Computed values

At the r2SCAN+rVV10 level, Bi₂Y₃Te (space group P-3m1) shows a calculated bandgap of 0.00 eV.
According to r2SCAN meta-GGA, NiZr₂Si (space group Amm2) has a calculated bandgap of 0.00 eV.
According to HSE06 hybrid DFT, AsSe₂ (space group C2) has a calculated bandgap of 1.81 eV.
According to DD-r2SCANH, beta-lithium phosphate (space group Pmn2₁) has a calculated bandgap of 10.64 eV. In experiments on Li3PO4 (Pnma), the optical gap is 8.37 eV (single crystal, 78 K, optical absorption edge at K = 100 cm-1).
According to HSE06 hybrid DFT, Bi₂Ra₄O (space group I4mm) has a calculated bandgap of 0.92 eV.
According to an optimally tuned hybrid with spin-orbit coupling, Cu₃PSe₃S (space group Cm) has a calculated bandgap of 1.10 eV.
According to r2SCANh, InAg₂BSe₄ (space group I-4) has a calculated bandgap of 1.55 eV.
According to r2SCAN meta-GGA, YCuS2 (space group P63/mmc) has a calculated bandgap of 1.97 eV.
According to an optimally tuned hybrid with spin-orbit coupling, CdCu₂SiSeS₃ (space group Cm) has a calculated bandgap of 2.39 eV.